DFT results

We ran DFT (PBEsol) on palmierite-type barium orthovanadate (uniaxial ε_[1-100] = +1.5%, ε_⊥ = 0) and found that its calculated minimum direct band gap is 3.906 eV. As measured, unstrained Ba3V2O8 (rhombohedral, R-3m) has an optical gap of 4.0 eV (fundamental absorption boundary, optical absorption).
We ran evGW0@r²SCAN on TlBa2O3Br (P4/nmm, tetragonal) and found that its calculated minimum direct band gap is 2.369 eV.
We ran hybrid DFT (HSE06) on LiBaSH (P4/nmm) and found that its calculated minimum direct band gap is 3.058 eV and its hole conductivity effective mass (directional harmonic mean) is 7.769 m_0.
When InNaK2I4 (P2/m, monoclinic) (uniaxial strain ∥ [010]: +1.5%) is calculated with hybrid DFT (HSE06), the calculated minimum direct band gap is 3.563 eV.
When Pb4S3Se (Pmmn, orthorhombic) is calculated with M06-2X, the calculated minimum direct band gap is 3.982 eV.
We ran HSE06+D3(BJ) on Sb3InSe2S2Te2 (Cm) and found that its calculated minimum direct band gap is 0.787 eV.
When LiIBr2 (P63/mmc) (-2% uniaxial strain along [1-100]) is calculated with hybrid DFT (HSE06), the calculated minimum direct band gap is 1.672 eV.
We ran DFT (LDA) on delta-TaNO (biaxially strained by -1.5% in the (001) plane) and found that its calculated minimum direct band gap is 1.915 eV. Experimentally, unstrained TaNO (C2/m) has a smallest direct gap of 2.59 eV (powder, optical).
We ran r²SCAN+SOC on Pb2O3 (P21/c) (at 16 GPa) and found that its calculated minimum direct band gap is 1.444 eV.
When GaIn4AsSb4 (Imm2, orthorhombic) (pressurized to 4.5 GPa) is calculated with DFT (r2SCAN), the calculated minimum direct band gap is 0.279 eV.
When Al2NP (Pmn2_1, orthorhombic) (biaxially strained by +1.5% in the (001) plane) is calculated with GW (G0W0 from r²SCAN), the calculated minimum direct band gap is 1.477 eV.
We ran DD-RSH-CAM on YLaK2O4 (P2/m, monoclinic) (applied [010]–[001] shear of +3.38%) (remark: doubtful: differences from other cells or methods may come from unequal k-meshes, smearings or other settings) and found that its calculated minimum direct band gap is 6.838 eV.
We ran DD-RSH-CAM+SOC on HgCdSr4As4 (Cm, monoclinic) (biaxially strained by +0.5% in the (001) plane) and found that its calculated minimum direct band gap is 0.874 eV.
We ran DD-r²SCANH on ScSr2SbO6 (I4/m, tetragonal) and found that its calculated minimum direct band gap is 6.891 eV.
We ran hybrid DFT (HSE06) on bismuth orthoniobate (Cmc2_1, orthorhombic) (biaxially strained by +1% in the (001) plane) and found that its calculated minimum direct band gap is 3.915 eV. Experimentally, unstrained BiNbO4 (P-1) has a band gap of 3.36 eV (powder, diffuse reflectance).
When Pb2SrO2I2 (C2/m, monoclinic) is calculated with CAM-B3LYP, the calculated minimum direct band gap is 6.205 eV.
When PS (C2/c) (at 3 GPa) is calculated with DD-RSH-CAM, the calculated minimum direct band gap is 2.807 eV.
We ran mBJ on TiZr2HfO8 (P-42m, tetragonal) and found that its calculated minimum direct band gap is 4.483 eV.
We ran WC on Al2RuHf (F-43m, cubic) (remark: doubtful: the gap is so narrow that the bands may be crossed or inverted) and found that its calculated minimum direct band gap is 0.059 eV.
We ran DFT (r2SCAN) on GaHgBr4 (P-1, triclinic) (pressurized to 4.5 GPa) and found that its calculated minimum direct band gap is 2.736 eV.
We ran hybrid DFT (HSE06) on silver lanthanum double molybdate (I-4, tetragonal) and found that its calculated minimum direct band gap is 4.066 eV.
When GaGeIO6 (P312, trigonal) is calculated with evGW0@r²SCAN, the calculated minimum direct band gap is 3.200 eV.
We ran DFT (PBEsol) on GaAl4P5 (I-4) (-0.8% biaxial strain in the (001) plane) and found that its calculated minimum direct band gap is 1.820 eV.
We ran PBE0 on Li2RbPBr6 (R-3, rhombohedral) and found that its calculated minimum direct band gap is 4.401 eV.
We ran hybrid DFT (HSE06) on GaB2N2P (I-4m2) (at 3 GPa) and found that its calculated minimum direct band gap is 1.955 eV.
When AlIn2P2As (Cm, monoclinic) is calculated with DFT (PBEsol), the calculated minimum direct band gap is 0.796 eV.
We ran HISS on AgZnAsO4 (I-4) (+0.75% biaxial strain in the (001) plane) and found that its calculated minimum direct band gap is 4.381 eV.
We ran r²SCAN+D3(BJ) on InAgMg2Se4 (I-42m, tetragonal) (biaxially strained by -1.5% in the (100) plane) and found that its calculated minimum direct band gap is 1.665 eV.
When K2Mg2Si2O7 (P-31m) is calculated with B1WC, the calculated minimum direct band gap is 6.869 eV.
We ran GW (G0W0 from r²SCAN) on LaCuOS (P4/nmm) and found that its calculated minimum direct band gap is 2.891 eV. As measured, LaCuOS (P4/nmm) has a band gap of 3.14 eV (tetragonal, direct).
We ran hybrid DFT (HSE06) on indium(II) oxide (I4/mmm, tetragonal) and found that its calculated minimum direct band gap is 1.678 eV.
When AgYSe2 (C2, monoclinic) is calculated with rSCAN, the calculated minimum direct band gap is 2.330 eV.